Simulation summary

Within MACE-MPA-0+D3(BJ) (machine-learned potential), L12 Pd3Sn (Pm-3m) is found to have a V/N of 16.0 Å3/atom. Measurements on Pd3Sn (Pm-3m) find a volume of 15.61 Å³/atom (diffraction). alpha-quartz SiO2 (P3121) (-3% biaxial strain in the (0001) plane) was studied in PBE, where its calculated bandgap equals 5.91 eV. Experimentally, unstrained SiO2 (hexagonal, P3121) has a band gap of 8.9 eV (direct). MgCdZn2O4 (P3m1) was studied in r2SCAN, where its orientationally averaged effective hole mass (harmonic average) equals 0.731 m_0. Within PBE, a free-standing 2D crystal of MoWS4 (uniaxially strained in-plane by +4.5%, normal to a shortest lattice vector, remaining dimensions unchanged) is found to have an electron effective mass m* of 0.35 m_0. HfPtS2Se2 (P2/m) was studied in PET-OMat-S (machine-learned potential) (remark: doubtful: it includes the strain energy of another functional's geometry), where its formation energy equals -0.85 eV per atom. Within PBE, NaCuCr2F8 (Immm) is found to have a maximum local spin moment of 2.873 Bohr magnetons. Within PET-OMAD-S (machine-learned potential), HfV3Si4 (Pmm2) is found to have a formation energy of -0.38 eV per atom. Within PBEsol, TaN (P-62m) (+3% biaxial strain in the (0001) plane) is found to have a V/N of 11.8 Å3/atom. Experiment gives unstrained TaN (P-62m) a volume of 11.34 Å³/atom (diffraction). α-cobalt metal (P63/mmc) (under biaxial strain of +2% in the (0001) plane) was studied in PBEsol, where its density of states within about 0.2 eV of the Fermi energy equals 0.856 states/eV per atom, its degree of spin polarisation around EF equals -62.26 %, its maximum local spin moment equals 1.605 Bohr magnetons and its mean in-plane stress σ∥ (positive = tensile) equals 9.328 GPa. Experiment gives unstrained Co (P63/mmc) an ordered moment of 1.71 μB (powder, for Co). ScTaInC (P-6m2) was studied in LDA, where its density of states within about 0.2 eV of the Fermi energy equals 0.361 states/eV per atom. Within PBE, RbNaHI (P4mm) (uniaxial strain ε = +1% along [001]) is found to have an εs of 8.2. ScAl3O6 (R32) (R32-type order, 50% pairs of dissimilar atoms) was studied in rigid-ion Morse (force field), where its G_VRH equals 102.7 GPa, its Hill-averaged Young's modulus equals 271.6 GPa, its highest zone-center phonon frequency of the computed cell equals 906.2 cm-1, its energy per atom referenced to the R3 atomic arrangement equals 27.70 meV/atom, its Poisson's ratio from the Hill-averaged bulk and shear moduli equals 0.322 and its aggregate compressional wave velocity VP equals 9.925 km/s. Within PBE+U, Li3V6O16 (Pm) is found to have a formation energy of -2.38 eV per atom. η-AuSn4 (Ccce) (on the lattice of CuSn4) was studied in WC, where its calculated bandgap equals 0.00 eV. Within SCAN, Ce2InO2 (I4/mmm) is found to have a density of states within about 0.2 eV of the Fermi energy of 1.267 states/eV per atom. Within TPSS, HfSi7C8 (Pm) is found to have a calculated Eg^dir of 1.847 eV.